| Crystal | Space group | Case | Functional | Remark | Result | expt. |
|---|---|---|---|---|---|---|
| 3R-InSe | - | 2D sheet, 3-layer slab | PBE+D3(BJ) | - | ionization energy 5.47 eV | - |
| orthorhombic TiOCl | #59 | - | PBE+D3(BJ) | - | mean atomic volume 16.0 A^3/atom | volume 17.06 Å³/atom (diffraction) |
| monoclinic ordered MoS1.25Se0.75 | #6 | - | GW (G₀W₀@PBEsol) | - | calculated band gap 0.97 eV | - |
| monoclinic ordered YTa0.5Nb0.5O4 | #5 | P atom occupying an O lattice site (P_{O}) (site 1 of 4), 1 out of 16 | SevenNet-0 (machine-learned potential) | - | substitution energy 6.50 eV | - |
| TiB | Pnma | (010) surface, 6.1 Å film | r²SCAN | - | DOS within ~0.2 eV of EF 0.585 states/eV per atom | - |
| tetragonal Nb2WMo2 | #139 | - | GGA-PBE | - | heat of formation -0.09 eV atom⁻¹ | - |
| cubic ordered Na0.75Li0.25H | #221 | - | PW91 | - | direction-averaged hole mass mh (harmonic mean) 1.034 m_0 | - |
| Ta5Si3 | Fmmm | Ge substituting for Si (9-fold site), 1 in 12 | PET-MAD-S 1.6 (machine-learned potential) | - | substitution energy 0.77 eV | - |
| CrZrO3 | Pnma | N substituting for O (2-fold site), 8.33% N | PBE+U | not the ground state | total magnetic moment per cell 15 μ_B; highest spin magnetic moment among all atomic sites 3.616 μ_B | - |
| monoclinic ordered In0.375Ga0.25Al0.375P | #8 | - | r²SCAN | - | calculated band gap 1.70 eV | - |
| orthorhombic AuCuSn8 | #21 | - | GGA-PBEsol | without LO-TO splitting | top zone-centre optical mode 156 cm^-1 | - |
| FeTi2S2Se2 | C2/m | (010) surface, 8.4 Å film | GGA-PBEsol | doubtful | WF 4.77 eV | - |
| rhombohedral ordered PbTe0.5S0.5 | #166 | - | HSE | - | calculated direct band gap 1.081 eV | - |
| hexagonal ScBiO2S | #187 | neutral Sc antisite on the Bi site (Sc_{Bi}), 30-atom simulation cell | r²SCAN | - | mean outward relaxation of the nearest neighbours around the defect -0.128 Å; maximum atomic displacement in the host lattice 0.169 Å | - |
| trigonal NbMoN2 | #156 | (11-20) slab, film 4.4 angstroms in thickness | PET-MAD-S 1.6 (machine-learned potential) | - | specific surface energy 2.75 J/m² | - |
| GaN | - | slab model of the (10-10) surface, t ≈ 8 Å, outermost Ga atoms replaced with Al | GGA-PBE | - | ionization energy 5.44 eV | - |
| alpha-cristobalite SiO2 | #92 | (001) slab, film 8.8 angstroms in thickness | vdW-DF-cx | - | CBM depth below vacuum 4.65 eV | SiO2 (amorphous): electron affinity 0.9 eV (300 K, approximate) |
| orthorhombic Li9Bi2Sb | #71 | (001) slab, film 21.0 angstroms in thickness | HSE06@PBE | - | ionization energy 4.20 eV | - |
| monoclinic Sn2PtS3Se3 | #8 | 2D sheet, 2-layer slab | rVV10 | - | average distance from each atom to its closest neighbor 2.570 Å; thickness between the outermost atoms 9.061 Å; mean interlayer distance 5.793 Å | - |
| Zn2GeS4 | I-42m | (101) surface, 14.0 Å film | GGA-PBE | doubtful: it includes the strain energy of another functional's geometry | specific surface energy 0.28 J/m² | - |
| monoclinic Al3AsSb2 | #8 | neutral As antisite on the Sb site (As_{Sb}), 30-atom cell, μi = μi(pure element) | GGA-PBEsol | - | defect formation enthalpy ΔHf -0.54 eV | - |
| orthorhombic NaGe2N3 | #36 | - | GGA-PBEsol | - | mean atomic volume 12.2 A^3/atom | - |
| ordered Mg0.25Cd0.25Hg0.5Br2 | - | 2D sheet | GGA-PBEsol | doubtful: it includes the strain energy of another functional's geometry | alloy formation energy referenced to the corresponding CdHgBr4 and MgHgBr4 sheets 0.932 meV per atom | - |
| HfPtS2Se2 | Imm2 | (110) surface, 10.6 Å film | BLYP | doubtful: it includes the strain energy of another functional's geometry | specific surface energy 0.28 J/m² | - |